hybrid DFT (HSE06) run on Ag3PO4 (P-3m1, No. 164), uniaxially strained by +0.5% along [11-20] finished: length of lattice vector a = 6.830 Å, c-axis lattice parameter = 5.734 Å, volumetric mass density = 5.980 g/cm^3, mean NN distance = 1.813 Å, d_min(Ag–first shell) = 2.260 Å, d_max from Ag to its first coordination shell = 2.674 Å; vs expt.: unstrained Ag3PO4 (P-43n): density 6.37 g/cm³
DFT (r2SCAN) run on Mg2SiTe4 (I-42m, No. 121) finished: length of lattice vector a = 6.636 Å, c-axis lattice parameter = 11.04 Å, volumetric mass density = 4.010 g/cm^3, mean NN distance = 2.602 Å
r2SCAN+rVV10 run on Ge2BiSbTe5 (R3m) finished: length of lattice vector a = 4.233 Å, c-axis lattice parameter = 54.09 Å, volumetric mass density = 6.612 g/cm^3, mean NN distance = 2.940 Å
DFT (r2SCAN) run on L10 AuCu (P4/mmm) finished: length of lattice vector a = 2.837 Å, c-axis lattice parameter = 3.608 Å, volumetric mass density = 14.90 g/cm^3, mean NN distance = 2.698 Å, d_min(Au–first shell) = 2.698 Å, d_max from Au to its first coordination shell = 2.837 Å; vs expt.: a = 2.8, c = 3.67 Å (diffraction); AuCu (tetra-auricupride, P4/mmm): density 15.03 g/cm³